Computed values

- TiCo2 (I41/amd): TASK (remark: doubtful) net magnetization 0.37 μB per atom
- SrMgCoGa₂ (P4/mmm), spins ferromagnetic: DFT (PBEsol) net magnetization 0.00 μB per atom
- VMoCo₈ (P4/m): r2SCAN+SOC (remark: doubtful) net magnetization 1.18 μB per atom
- ZrMoNi2Ge4 (P4mm): BEEF-vdW net magnetization 0.05 μB per atom
- Y₂MnPt₄As₃ (P4̄m2), on the lattice of Y2MnNi4As3: DFT (PBEsol) net magnetization 0.29 μB per atom
- Ba₂FeO₅ (I4mm), spins parallel: SCAN+rVV10 net magnetization 0.26 μB per atom
- Mg₃ZnV₂O₈ (R3̄m), +2.4% uniaxial strain along [0001]: TASK net magnetization 0.14 μB per atom
- MnO (Cm), at 8 GPa: SCAN net magnetization 0.00 μB per atom
- NbVI₆ (P3̄1m), +1.5% uniaxial strain along [11-20]: mBEEF net magnetization 0.25 μB per atom
- Gd3SnS (Pm-3m): DFT (PBEsol) net magnetization 4.19 μB per atom
- RhSeSO8 (Cm), at 8 GPa: vdW-DF-C09 net magnetization 0.09 μB per atom
- Pu₅Si₃ (I4/mcm): DFT (r2SCAN) net magnetization 3.62 μB per atom
- BaVO3 (Pm-3m): LAK (remark: doubtful) net magnetization 0.20 μB per atom
- NiRu3Co2 (Amm2), +4.5% biaxial strain in the (100) plane: DFT (PBEsol) net magnetization 0.40 μB per atom
- paramontroseite VO₂, +2% uniaxial strain along [001], other dimensions held: DFT (PBEsol) net magnetization 0.33 μB per atom
- Co6In5Al (Cmmm): DFT (r2SCAN) net magnetization 0.37 μB per atom
- MnPtNi₄ (Cmmm): DFT (r2SCAN) net magnetization 1.16 μB per atom
- PuF₃ (P6₃/mmc): HISS net magnetization 1.25 μB per atom
- TaMnIr₆ (P4/mmm), spins parallel: DFT (r2SCAN) net magnetization 0.41 μB per atom
- Nb₂MnRu₃ (P4/mmm): DFT (PBEsol) (remark: not the ground state) net magnetization 0.71 μB per atom
- TiNbMo₂O₆ (R3): DFT (PBEsol) net magnetization 0.07 μB per atom
- FePt3 (P4/mmm): OFR2 (remark: not the ground state) net magnetization 0.94 μB per atom [measured: Fe0.25Pt0.75 (alloy, Fm-3m): saturation moment per atom = 0.94 μB (4.2 K, magnetization)]
- AgMnPO5 (P-1): hybrid DFT (HSE06) net magnetization 0.00 μB per atom
- GeCu₃O₄ (Pc), on the lattice of SnCu3O4: hybrid DFT (HSE06) net magnetization 0.12 μB per atom
- Mg₂GdAg (I4/mmm), at 4.5 GPa: DFT (r2SCAN) net magnetization 0.00 μB per atom
- Ni₄Cu₃ (I4/mmm), on the lattice of Zn4Cu3: DFT (PBEsol) net magnetization 0.27 μB per atom
- CrPt₂Cd (P4/mmm): AM05 net magnetization 0.00 μB per atom
- Pt₄CoAl₅ (P4/mmm), +4.5% shear strain between [001] and [100]: v2-sregTM net magnetization 0.08 μB per atom
- CoNi7B4 (Amm2), +1% uniaxial strain along [001]: DFT (PBEsol) net magnetization 0.05 μB per atom
- Hf₄Ru₃Co (Pmmm), +1% biaxial strain in the (001) plane, other dimensions held: DFT (LDA) net magnetization 0.00 μB per atom
- Fe₂Co₅Ni (I4/mmm), -3% uniaxial strain along [001]: PBEsol+SOC net magnetization 1.67 μB per atom
- TiBr2Cl (Ama2): DFT (r2SCAN) net magnetization 0.00 μB per atom